| Formula | Symmetry | Case | Method | Remark | Result | measured |
|---|---|---|---|---|---|---|
| La3CSb | P63/mmc | (10-10) surface, 12.1 Å film | HSE06 | - | density of states N(E) averaged over approximately E_F ± 0.2 eV 0.892 states/eV per atom | - |
| Pd3Te2 | Cmcm | (110) surface, 14.8 Å film | HSE06 | - | work function 4.83 eV | - |
| La2S3 | C2/m | (010) surface, 12.6 Å film | HSE06 | - | calculated minimum direct energy gap 3.288 eV | bulk La2S3 (γ, Th3P4-defect structure, I-43d): optical gap = 2.8 eV |
| Sr2CaMoO6 | P21/c | Ag substituting for Ca, 1 in 4 | RS-DDH | doubtful | calculated largest spacing between adjacent energy levels near the Fermi level 1.699 eV | undoped Sr2CaMoO6 (P21/c): band gap = 2.7 eV (powder, diffuse reflectance) |
| SrSO2 | Aea2, #41 | - | LAK | doubtful: the cell and its end members may not have kept one structure | mixing enthalpy with respect to Aea2 SrS3 and Aea2 SrO3 -612.8 meV/atom | - |
| PdIn | Pm-3m, #221 | Ti_In defect, 1/16 substitution | PBEsol | - | substitution energy -0.11 eV | - |
| La8As3P3N | R-3m, #166 | neutral V_La defect (6-fold site), 30 atoms/cell | PBEsol | - | density of states N(E) averaged over approximately E_F ± 0.4 eV 0.490 states/eV per atom | - |
| MgAgAs-type LuPtSb | - | - | MACE-MPA-0 (machine-learned potential) | - | formation energy from the elements -1.21 eV/atom | - |
| IrPtB4 | Pmm2 | - | HSE06 | - | density of states N(E) averaged over approximately E_F ± 0.4 eV 0.242 states/eV per atom | - |
| Sr2PtAuN | P4/mmm, #123 | neutral Au_i defect, 30 atoms/cell | PBEsol | - | density of states N(E) averaged over approximately E_F ± 0.4 eV 0.423 states/eV per atom | - |
| AA-stacked graphite (C) | - | - | HSE06 | - | calculated E_g 0.00 eV | C (diamond, Fd-3m): band gap = 5.4 eV (298 K) |
| Cu7P | Fm-3m, #225 | neutral P_Cu defect (next to 10 Cu and 2 P), 32 atoms/cell | r2SCAN | - | mean outward displacement of first-shell atoms from the defect site 0.016 angstrom; max. displacement of host atoms 0.168 angstrom | - |